Calculated properties

| formula | symmetry | system | method | computed E_gap [eV] | lab value |
|---|---|---|---|---|---|
| monoclinic ZnBi2F8 | No. 12 | - | HLE16 | 6.26 | - |
| monoclinic SnGeS3 | No. 14 | freestanding sheet, 2 ML | MS-B86bl | 1.88 | bulk SnGeS3 (P21/c): band gap 2.23 eV |
| rhombohedral MgNi2Cu3 | No. 166 | - | DFT-LDA | 0.00 | - |
| monoclinic Ru4NiGe5 | No. 12 | - | DFT (PBEsol) | 0.00 | - |
| MgY2Ag | - | thin (110)-oriented layer, ≈10 Å thick, Ag → Cd substitution at the outermost Ag sites | HSE06 hybrid DFT | 0.00 | - |
| tetragonal Mo5Al3 | No. 140 | - | r2SCAN meta-GGA | 0.00 | - |
| orthorhombic WCr | No. 74 | (001)-oriented surface, 17.0-Å-thick slab | HISS+SOC | 0.00 | - |
| tetragonal TiPtO4 | No. 109 | - | HSE06 hybrid DFT | 2.33 | - |
| tetragonal Ir4CoAl5 | No. 123 | (110)-oriented surface, 4.2-Å-thick slab | PBEsol+DMFT | 0.00 | - |
| orthorhombic Fe4Co | No. 69 | - | HSEsol | 0.00 | - |
| monoclinic CuGaOS | No. 14 | (001)-oriented surface, 5.9-Å-thick slab | DFT (PBEsol) | 2.12 | - |
| rhombohedral W3PN2 | No. 155 | - | HSE06 hybrid DFT | 0.00 | - |